Computed values

Compound & Space group & experiment & Method & Result \\
\hline
cotunnite-type SrH2 & Pnma & volume 14.93 Å³/atom (293 K, diffraction) & vdW-DF3-opt2 & cell volume per atom 14.5 A^3/atom \\
Au2 Ge2 La1 & No. 139 & a = 4.422, c = 10.45 Å (ThCr2Si2-type tetragonal, 300 K, powder XRD) & HSEsol & unit cell dimension a 4.430 Å; unit cell dimension c 10.345 Å \\
Ba3 Cl1 In1 S4 & No. 140 & - & DFT (PBE) & formation enthalpy -1.80 eV/atom \\
orthorhombic silicon(IV) selenide & - & volume 28.28 Å³/atom (diffraction) & LAK & cell volume per atom 30.0 A^3/atom \\
B27 titanium monosilicide & - & a = 6.55, b = 3.64, c = 4.99 Å (published cell of synthetic TiSi, on the paper's own axes) & r2SCAN meta-GGA & unit cell dimension a 6.508 Å; cell parameter along the b axis 3.631 Å; unit cell dimension c 4.990 Å \\
Ag1 Cd2 Ga1 S4 & No. 31 & a = 8.139, b = 6.939, c = 6.601 Å (293 K, diffraction, on the paper's own axes) & vdW-DF2 & unit cell dimension a 8.468 Å; cell parameter along the b axis 7.161 Å; unit cell dimension c 6.876 Å \\
RbFeMo2O8 & P-3m1 & - & LAK & total magnetic moment per atom 0.42 Bohr magnetons per atom \\
hexagonal chromium(I) hydride & - & - & r²SCANh & cell volume per atom 8.5 A^3/atom \\